Calculated properties

[PBEsol] Na2SnZrSeS3 [Pm]: atomic volume = 22.1 Å³ per atom
[LDA] intermetallic IrRh2 [P-3m1]: atomic volume = 13.5 Å³ per atom
[SOGGA] intermetallic Ta2Mo [Fmmm]: atomic volume = 16.7 Å³ per atom
[HSEsol] Pd4Au [Immm], +0.5% biaxial strain in the (010) plane: atomic volume = 15.0 Å³ per atom
[HSE06] RaBe2P2 (radium beryllium phosphide) [I4/mmm]: atomic volume = 18.6 Å³ per atom
[r²SCAN+D3(BJ)-ATM] CsPdO6Br [P312]: atomic volume = 16.3 Å³ per atom
[PBEsol] LaIr2In2 [I4/mmm]: atomic volume = 21.6 Å³ per atom
[r²SCAN+D3(BJ)-ATM+SOC] intermetallic Au5Sn [R32], +0.75% uniaxial strain along [0001]: atomic volume = 18.1 Å³ per atom; vs observed: unstrained Au5Sn (R32): volume 17.88 Å³/atom (diffraction)
[MS-PBEl] Pd5SnAs [P4/mmm]: atomic volume = 16.0 Å³ per atom
[r2SCAN] BaAgN2 (barium silver nitride) [P4/mmm]: atomic volume = 17.5 Å³ per atom
[PET-MAD-S 1.6+D3(BJ) (machine-learned potential)] ordered Cs0.5Rb0.5H2N [Pm], +1.5% biaxial strain in the (001) plane: atomic volume = 16.2 Å³ per atom
[N12] LaAgTe2 (lanthanum silver telluride) [P2_12_12_1]: atomic volume = 31.7 Å³ per atom
[MACE-MPA-0 (machine-learned potential)] Bi2RuAlO6 (bismuth ruthenium aluminum oxide) [R-3]: atomic volume = 12.1 Å³ per atom
[PBEsol] YAl2Ge2 (yttrium aluminum germanide) [P-3m1]: atomic volume = 20.3 Å³ per atom; vs observed: volume 20.52 Å³/atom (diffraction)
[SCAN+rVV10] PtS [P42/mmc], -2.4% biaxial strain in the (110) plane: atomic volume = 17.9 Å³ per atom; vs observed: unstrained PtS (P42/mmc): volume 18.36 Å³/atom (diffraction)
[PBEsol] B3N2As [P3m1]: atomic volume = 8.1 Å³ per atom
[PBEsol] BaSiCl4F2 [I4/mmm]: atomic volume = 29.0 Å³ per atom
[PET-OMat-S (machine-learned potential)] B2 RhGa: atomic volume = 14.0 Å³ per atom; vs observed: volume 13.55 Å³/atom (diffraction)
[HSE06] intermetallic NbPd2Al [P4/mmm], at 2 GPa: atomic volume = 14.9 Å³ per atom
[PET-MAD-S 1.6 (machine-learned potential)] intermetallic BaPtSn3 [I4mm]: atomic volume = 27.1 Å³ per atom
[r2SCAN] intermetallic Ta3VRh4 [I4/mmm]: atomic volume = 15.1 Å³ per atom
[r2SCAN] Mg2ZnN2 (magnesium zinc nitride) [I4/mmm], +1% uniaxial strain along [100]: atomic volume = 11.9 Å³ per atom
[PBEsol] intermetallic Sc2MoZn5 [I4mm]: atomic volume = 15.9 Å³ per atom
[r²SCAN50] Li2CaSiSe4 [I-4]: atomic volume = 25.7 Å³ per atom